1. Rb2SBr6 in Fm-3m, start: PBE: GW (G0W0 from PBE) calculated energy band gap 2.5 eV
2. Sr3Cd3Sb4 in I-43d: DD-RSH-CAM with spin-orbit coupling calculated energy band gap 0.8 eV
3. copper(I) bromide-IV: HSE06+D3 calculated energy band gap 2.4 eV [observed: CuBr (F-43m): optical gap = 2.96 eV (Z1)]
4. Ba2RhBi2 in Imm2: r2SCAN calculated energy band gap 0.0 eV
5. Mg5Zn3Ta4O18 in P3: HSE06 calculated energy band gap 5.4 eV
6. thallium fluoride-II: HSE06 calculated energy band gap 3.8 eV
7. ZrAsTe in Immm: vdW-DF3-opt2 calculated energy band gap 0.0 eV
8. radium sulfide in Cmcm: HSE06 calculated energy band gap 3.1 eV